r2SCAN gives LuGaB2O6 (R-3) (+1.5% biaxial strain in the (0001) plane) a mean atomic volume of 10.1 A^3/atom.
PET-MAD-S 1.6 (machine-learned potential) predicts that HfZrAg intermetallic (I4mm, No. 107) has a mean atomic volume of 20.9 A^3/atom.
PET-OMat-S (machine-learned potential) predicts that Pt3AgCu4 intermetallic (P2/m, No. 10) has a mean atomic volume of 14.1 A^3/atom.
PBEsol gives Ga4GeSe3 (P2/c) a mean atomic volume of 19.6 A^3/atom.
PBEsol gives RhZn2Ga intermetallic (P21/m, No. 11) (-0.5% (001) biaxial strain) a mean atomic volume of 13.8 A^3/atom.
rev-vdW-DF2 gives β-InSe (P63/mmc, No. 194) (-2% (0001) biaxial strain) a mean atomic volume of 29.2 A^3/atom.
r2SCAN gives Al4NAs3 (Amm2, No. 38) (2 GPa) a mean atomic volume of 18.7 A^3/atom.
OFR2 gives LiC2O2 (C2/m, No. 12) a mean atomic volume of 10.8 A^3/atom.
PET-OMat-S (machine-learned potential) predicts that Hf3Rh intermetallic (Cmcm, No. 63) has a mean atomic volume of 19.9 A^3/atom.
PBEsol gives Pb6CdSnSe8 (P2/m) (-1% uniaxial strain along [100]) a mean atomic volume of 27.1 A^3/atom.
r2SCAN+rVV10 predicts that Hf3Cu intermetallic (P4/mmm, No. 123) has a mean atomic volume of 19.2 A^3/atom.
PET-MAD-S 1.6 (machine-learned potential) gives ordered AgCl0.5I0.25Br0.25 (Ama2, No. 40) a mean atomic volume of 28.8 A^3/atom.
r2SCAN gives the hafnium iron germanide HfFeGe (P63/mmc, No. 194) a mean atomic volume of 15.8 A^3/atom.
PBEsol gives Ti3TaCoAl5 intermetallic (P4mm, No. 99) a mean atomic volume of 15.0 A^3/atom.
PET-OMat-S (machine-learned potential) gives alpha-Ti (P63/mmc) (-0.5% biaxial strain in the (11-20) plane) a mean atomic volume of 17.2 A^3/atom. Experimentally, unstrained Ti (P63/mmc) has a volume of 17.64 Å³/atom (diffraction).
PBEsol predicts that Y6NbSe12 (R-3) has a mean atomic volume of 25.7 A^3/atom.